First-principles data

HfNi5 (F-43m); r²SCAN; largest site-resolved magnetic moment 0.66 Bohr magnetons; saturation magnetization 0.24 T; absolute DOS spin polarization at EF 59 %; energy of the lowest non-ferromagnetic order relative to the ferromagnetic state 57 meV per magnetic atom
tetragonal ordered InSb₀.₅As₀.₅ (I4̄2d); r²SCAN+rVV10; theoretical smallest direct gap 0.06 eV [lab value: InSb0.5As0.5 (alloy, zinc blende, F-43m): band gap = 0.11 eV (film, 5 K, magneto-infrared transmission)]
AlMo₂C MAX phase; r²SCAN; modulus of rigidity (G) 129 GPa; tensile modulus 322 GPa
orthorhombic MgCu₂SiTeSe₃ (Pmn2₁); HSE06; atomic volume 23.6 Å3/atom
ZrPtSn (F-43m); r²SCAN+rVV10; modulus of rigidity (G) 72 GPa; tensile modulus 186 GPa
monoclinic HfZn₂O₄ (C2/m); r²SCAN; static dielectric constant κ 15.4
Sc9Al3O2 (P-3m1), (0001) surface; r²SCAN+rVV10; workfunction 3.87 eV
tetragonal MgSc₂Ge₂ (P4/mbm); r²SCAN; atomic volume 19.3 Å3/atom
hexagonal Al₅Cd (P6/mmm); r²SCAN+rVV10; magnetic moment per atom 0.00 μ_B/atom
cubic BiPr₃O₆ (Ia3̄); HSE06; formation enthalpy -2.81 eV per atom
tetragonal ZrH₂P₂O₈ (I4₁cd); r²SCAN (remark: with most of the surface rearranged); equilibrium crystal shape (ECS) flatness 1; area fraction of the dominant facet family in the Wulff shape 43 %; area-weighted mean surface energy from the Wulff construction 0.74 J m⁻²; energy of formation for a particle 5 nanometres in size -2.360 eV per atom
TaSe7F48 (R-3); HSE06+D3; theoretical energy gap 0.99 eV
sphalerite ZnTe; r²SCAN; elongation of the crystal's equilibrium form 1; equilibrium crystal shape (ECS) flatness 1; area fraction of the dominant facet family in the Wulff shape 100 %; area-weighted mean surface energy from the Wulff construction 0.32 J m⁻²; energy of formation for a particle 5 nanometres in size -0.492 eV per atom; Wadell sphericity of the Wulff polyhedron 0.90 [lab value: surface energy = 0.56 J/m² ((110) face, fracture energy, fracture experiments)]
triclinic ZrK₄O₄ (P1̄), Hᵢ center; the study of a defect (r²SCAN+rVV10, against HSE06's band edges); ΔEf of the defect at midgap under optimal growth conditions for its formation 0.38 eV; defect formation energy of the +1 hydrogen interstitial at the valence band edge with respect to gaseous H₂ -1.86 eV
tetragonal ordered Al₂SiTe₀.₁₂₅Se₀.₈₇₅ (I4̄); r²SCANh; theoretical energy gap 1.81 eV
Sc5ZrCu4 (P4mm); r²SCAN; D_calc 5.13 g/cc; energy relative to the most stable decomposition products 41 meV atom⁻¹; atomisation energy per atom 4.32 eV per atom; electronic density of states at the Fermi level N(EF) 0.70 per eV per atom
La2Pd6Zn (P-3m1); r²SCAN; atomic volume 18.9 Å3/atom
orthorhombic ordered Ga₀.₅Al₀.₅N (Pna2₁); HSE06; theoretical smallest direct gap 4.40 eV; D_calc 4.76 g/cc; energy relative to the most stable decomposition products 2 meV atom⁻¹
orthorhombic ordered Zr₀.₁₂₅Ti₀.₈₇₅O₂ (Immm); r²SCANh; D_calc 4.45 g/cc; energy relative to the most stable decomposition products 35 meV atom⁻¹
ZrW24Mo7 (Fm-3m); r²SCAN; D_calc 16.80 g/cc; energy relative to the most stable decomposition products 17 meV atom⁻¹; atomisation energy per atom 7.38 eV per atom; electronic density of states at the Fermi level N(EF) 0.31 per eV per atom
MgIr3 (Imm2); r²SCAN; theoretical energy gap 0.00 eV
orthorhombic Nb₂TiB₄ (Immm); PBEsol; bulk modulus K 275 GPa
monoclinic Mo₂MnTe₄ (C2/m); HSE06; theoretical energy gap 0.85 eV
tetragonal ordered BeSn₀.₅Si₀.₅As₂ (I4̄); r²SCAN+rVV10; formation enthalpy -0.26 eV per atom